First-principles data

r²SCAN run on orthorhombic TaWAl3Si (C222_1) finished: formation energy per atom = -0.21 eV/atom
r²SCAN run on rhombohedral Zr4C2O3 (R-3m) finished: V/N = 12.3 Å3/atom
r²SCAN run on orthorhombic K2BeSiS4 (Fddd) finished: formation energy per atom = -1.28 eV/atom
r²SCAN run on AgCu2VTe4 (P-42m) finished: V/N = 27.9 Å3/atom
HSE06 run on trigonal SrGe2 finished: theoretical energy gap = 0.00 eV
r²SCAN run on monoclinic Sc8Ti7N14 (C2/m), single copper impurity atom finished: enthalpy of solution of Cu = 3.48 eV, E_sol(Cu) at the solubility limit = 3.48 eV, Cu-induced volume change per dopant atom = 11.5 Å^3, change in heat of solution ΔH_sol on going from the elemental reference to saturation = 0.00 eV
r2SCAN+rVV10 run on (112)-oriented tetragonal Cs2SnWN4 surface (I-4) finished: surface energy per unit area = 1.04 J m⁻²
r²SCAN run on cubic Y32RhBi15Sb16 (Pm-3m) finished: net spin moment = 0.00 Bohr magnetons per atom
r²SCAN run on hexagonal MgAl2C2 (P6_3mc) finished: V/N = 12.2 Å3/atom [experiment: MgAl2C2 (P-3m1): volume = 11.49 Å³/atom (298 K, diffraction)]
r²SCAN run on Li7CuCl8 (Fm-3m) finished: hole self-trapping energy = 0.76 eV, ε_STH − ε_VBM = 1.67 eV
r2SCAN+rVV10 run on Na2CdTe2 (Ibam), neutral Cd vacancy, Cd-rich finished: formation enthalpy = 2.01 eV
r²SCAN run on Li2SrSiO4 (I-42m) finished: V/N = 11.1 Å3/atom
r²SCAN run on Nd8O9Se3 (P21/m) finished: formation energy per atom = -3.34 eV/atom
r²SCAN run on orthorhombic LiAlO2 (Pmmn) finished: net spin moment = 0.00 Bohr magnetons per atom
r²SCAN run on GdNi3 (R-3m) finished: shear modulus = 59 GPa, Young's modulus (Y) = 154 GPa
GGA-PBEsol run on monoclinic Cs2SiSe3 (C2/m) finished: shear modulus = 6 GPa, Young's modulus (Y) = 15 GPa
a learned potential, Reuss's bound at 300 K, on a structure that the potential relaxed and DFT didn't run on cubic Y2Ni2O7 (Fd-3m) finished: Reuss bulk modulus at 300 K from a machine-learning interatomic potential = 194.3 GPa
a learned potential, on slabs that it relaxed and DFT didn't run on tetragonal Nb5Tl2Te2 (I4/mmm) finished: Wulff-averaged surface energy from slabs optimized by a machine learning interatomic potential without DFT relaxation = 0.72 J m⁻², percentage area of the dominant form in the equilibrium habit, from slabs optimised with a machine-learned interatomic potential and not DFT = 58 %, flatness of the Wulff polyhedron based on surface slabs relaxed only with a machine-learned force field = 3.04, equilibrium crystal shape (ECS) elongation from MLFF-relaxed slabs without DFT relaxation = 1, Wulff particle sphericity Ψ (surface slabs relaxed by a machine-learning force field, not DFT) = 0.74
r2SCAN+rVV10 run on B13C4N13 (Cc) finished: net spin moment = 0.00 Bohr magnetons per atom
r²SCAN run on tetragonal Y8Bi7Te9 (P-4m2), hydrogen interstitial (H_i) finished: H binding energy (one added atom) = -0.84 eV, effective volume of one added hydrogen atom = 5.6 Å^3, change in total magnetic moment of the cell on adding one H atom = 0.00 μ_B
r²SCAN run on PdTi8Ge4Te8 (R-3m) finished: net spin moment = 0.00 Bohr magnetons per atom
r²SCAN run on triclinic Ag4Hg2Ge2Se3S5 (P1), ISPIN = 1 finished: V/N = 24.3 Å3/atom
r²SCAN run on orthorhombic Sc5As4Se (Immm) finished: net spin moment = 0.00 Bohr magnetons per atom
r²SCAN run on hexagonal PdReN2 (P6_3/mmc) finished: theoretical energy gap = 0.00 eV